Simulation summary

Calculations on MnFeAs [P$\bar{6}$2m] with r2SCAN yield a max. atomic moment of 3.74 Bohr magnetons, a saturation magnetization of 0.00 T, a magnitude of the spin polarisation P at the Fermi energy of 0.00 % and an energy by which FM order is favored over the best competing order of -5 meV per magnetic atom. In experiments on MnFeAs (tetragonal, P4/nmm), the ordered moment is 3.6 μB (for Mn, 290 K).
With r2SCAN, we obtain for Ta$_{3}$MnB$_{3}$ [Cmcm] a max. atomic moment of 1.80 Bohr magnetons, a saturation magnetization of 0.26 T, a magnitude of the spin polarisation P at the Fermi energy of 1 % and an energy by which FM order is favored over the best competing order of 4 meV per magnetic atom.
Calculations on Li$_{3}$V$_{2}$Sb$_{4}$ [P6$_{3}$/mmc] with r2SCAN yield a max. atomic moment of 1.81 Bohr magnetons, a saturation magnetization of 0.00 T, a magnitude of the spin polarisation P at the Fermi energy of 0.00 % and an energy by which FM order is favored over the best competing order of -70 meV per magnetic atom.
With r2SCAN, we obtain for Gd$_{3}$YO$_{6}$ [R$\bar{3}$] a max. atomic moment of 6.85 Bohr magnetons, a saturation magnetization of 0.00 T and an energy by which FM order is favored over the best competing order of -4 meV per magnetic atom.
Calculations on SrRuO$_{3}$ [Pnma] with r2SCAN yield a max. atomic moment of 1.13 Bohr magnetons, a saturation magnetization of 0.38 T, a magnitude of the spin polarisation P at the Fermi energy of 100 % and an energy by which FM order is favored over the best competing order of 82 meV per magnetic atom. Measurements on it find an ordered moment of 1.4 μB (perovskite, for Ru, neutron diffraction) and a saturation magnetisation of 0.201 T (orthorhombic perovskite, low-temperature value).
Calculations on SrGd$_{2}$O$_{4}$ [Pnma] with r2SCAN yield a max. atomic moment of 6.85 Bohr magnetons, a saturation magnetization of 0.00 T and an energy by which FM order is favored over the best competing order of -3 meV per magnetic atom. Measurements on it find an ordered moment of 6.8 μB (for Gd, 1.6 K, powder neutron diffraction).
With r2SCAN+U, we obtain for CaV$_{3}$O$_{8}$ [C2/m] (remark: the magnetic order is undecided) a max. atomic moment of 0.78 Bohr magnetons, a saturation magnetization of 0.07 T and an energy by which FM order is favored over the best competing order of -0.1 meV per magnetic atom.
With r2SCAN+U+rVV10, we obtain for CuZn2V2O8 [P-1] a max. atomic moment of 0.68 Bohr magnetons, a saturation magnetization of 0.00 T and an energy by which FM order is favored over the best competing order of -7 meV per magnetic atom.
With r2SCAN+U, we obtain for LiCoCrO$_{4}$ [Imma] a max. atomic moment of 2.35 Bohr magnetons, a saturation magnetization of 0.00 T and an energy by which FM order is favored over the best competing order of -3 meV per magnetic atom.
With r2SCAN, we obtain for LiY$_{12}$Co$_{6}$ [Im$\bar{3}$] (remark: the magnetic order is undecided) a max. atomic moment of 0.90 Bohr magnetons, a saturation magnetization of 0.00 T, a magnitude of the spin polarisation P at the Fermi energy of 23 % and an energy by which FM order is favored over the best competing order of 4 meV per magnetic atom.
With HSE06, we obtain for HfMoN$_{2}$ [P6$_{3}$/mmc] a max. atomic moment of 0.89 Bohr magnetons and a saturation magnetization of 0.34 T.
With r2SCAN+U, we obtain for schafarzikite-type CoAs$_{2}$O$_{4}$ a max. atomic moment of 2.59 Bohr magnetons, a saturation magnetization of 0.00 T and an energy by which FM order is favored over the best competing order of -6 meV per magnetic atom.
Calculations on GeVF$_{5}$ [C2/c] with r2SCAN+U (remark: the magnetic order is undecided) yield a max. atomic moment of 1.52 Bohr magnetons, a saturation magnetization of 0.24 T and an energy by which FM order is favored over the best competing order of 0.0 meV per magnetic atom.
Calculations on Sr2FeAlO6 [P4/mmm] with r2SCANh (remark: the magnetic order is undecided) yield a max. atomic moment of 2.91 Bohr magnetons, a saturation magnetization of 0.42 T and an energy by which FM order is favored over the best competing order of 28 meV per magnetic atom.
Calculations on Mn$_{6}$NiPdN$_{2}$ [P4/mmm] with r2SCAN yield a max. atomic moment of 3.23 Bohr magnetons, a saturation magnetization of 0.03 T, a magnitude of the spin polarisation P at the Fermi energy of 2 % and an energy by which FM order is favored over the best competing order of -64 meV per magnetic atom.
Calculations on PtVO4 [I41md] with r2SCAN+U yield a max. atomic moment of 0.88 Bohr magnetons, a saturation magnetization of 0.00 T and an energy by which FM order is favored over the best competing order of -4 meV per magnetic atom.
With r2SCAN, we obtain for WMn3B4 [Pm] a max. atomic moment of 2.54 Bohr magnetons, a saturation magnetization of 1.15 T, a magnitude of the spin polarisation P at the Fermi energy of 9 % and an energy by which FM order is favored over the best competing order of 75 meV per magnetic atom.
With r2SCAN, we obtain for Ho$_{6}$CoPb$_{2}$ [P$\bar{6}$2m] (remark: 4f moments left out) a max. atomic moment of 0.59 Bohr magnetons, a saturation magnetization of 0.14 T and a magnitude of the spin polarisation P at the Fermi energy of 41 %.
Calculations on Mg2VO3 [P-3m1] with r2SCAN+U yield a max. atomic moment of 2.18 Bohr magnetons, a saturation magnetization of 0.00 T and an energy by which FM order is favored over the best competing order of -272 meV per magnetic atom.
With r2SCAN+rVV10, we obtain for cubic Co$_{3}$Se$_{4}$ (remark: the magnetic order is undecided) a max. atomic moment of 1.99 Bohr magnetons and a saturation magnetization of 0.00 T.
Calculations on distorted rutile MoO$_{2}$ with r2SCAN0 yield a max. atomic moment of 0.70 Bohr magnetons and a saturation magnetization of 0.00 T.
With r2SCAN, we obtain for Fe$_{3}$AlC [R$\bar{3}$m] a max. atomic moment of 2.13 Bohr magnetons, a saturation magnetization of 0.00 T, a magnitude of the spin polarisation P at the Fermi energy of 0.00 % and an energy by which FM order is favored over the best competing order of -82 meV per magnetic atom.
With r2SCAN, we obtain for MnRhGe [Ima2] a max. atomic moment of 3.94 Bohr magnetons, a magnitude of the spin polarisation P at the Fermi energy of 35 % and an energy by which FM order is favored over the best competing order of 51.1 meV per magnetic atom.
With r2SCAN+U, we obtain for LiMnFeO$_{4}$ [Imma] a max. atomic moment of 3.98 Bohr magnetons, a saturation magnetization of 0.33 T and an energy by which FM order is favored over the best competing order of -34 meV per magnetic atom.
Calculations on SnVO$_{4}$ [Cmmm] with r2SCAN+U yield a max. atomic moment of 0.83 Bohr magnetons, a saturation magnetization of 0.18 T and an energy by which FM order is favored over the best competing order of 1 meV per magnetic atom.
With r2SCAN, we obtain for Fe$_{2}$Ni$_{7}$ [P$\bar{3}$1m] a max. atomic moment of 2.99 Bohr magnetons, a saturation magnetization of 1.28 T, a magnitude of the spin polarisation P at the Fermi energy of 65 % and an energy by which FM order is favored over the best competing order of 34 meV per magnetic atom.
With r2SCAN+U, we obtain for SnV$_{6}$O$_{12}$ [I4/m] (remark: the magnetic order is undecided) a max. atomic moment of 1.35 Bohr magnetons, a saturation magnetization of 0.43 T and an energy by which FM order is favored over the best competing order of 3 meV per magnetic atom.
Calculations on Fe2MnGa [I4/mmm] with r2SCAN (remark: the magnetic order is undecided) yield a max. atomic moment of 3.52 Bohr magnetons, a saturation magnetization of 2.01 T, a magnitude of the spin polarisation P at the Fermi energy of 65 % and an energy by which FM order is favored over the best competing order of 1 meV per magnetic atom.
Calculations on GdYAl [Pnma] with r2SCAN (remark: the magnetic order is undecided) yield a max. atomic moment of 7.45 Bohr magnetons, a saturation magnetization of 1.15 T, a magnitude of the spin polarisation P at the Fermi energy of 58 % and an energy by which FM order is favored over the best competing order of 2 meV per magnetic atom.
Calculations on Nb$_{2}$Ni$_{3}$Ge [P6$_{3}$/mmc] with revTPSS (remark: the magnetic order is undecided) yield a max. atomic moment of 0.34 Bohr magnetons, a saturation magnetization of 0.286 T, a magnitude of the spin polarisation P at the Fermi energy of 7 % and an energy by which FM order is favored over the best competing order of 2 meV per magnetic atom.
With r2SCAN+U, we obtain for Co2As2O5 [P-1] (remark: the magnetic order is undecided) a max. atomic moment of 2.60 Bohr magnetons, a saturation magnetization of 0.29 T and an energy by which FM order is favored over the best competing order of -3 meV per magnetic atom.
Calculations on CrSe$_{2}$ [P$\bar{3}$m1] with r2SCAN yield a max. atomic moment of 2.67 Bohr magnetons, a saturation magnetization of 0.43 T, a magnitude of the spin polarisation P at the Fermi energy of 52 % and an energy by which FM order is favored over the best competing order of 9 meV per magnetic atom.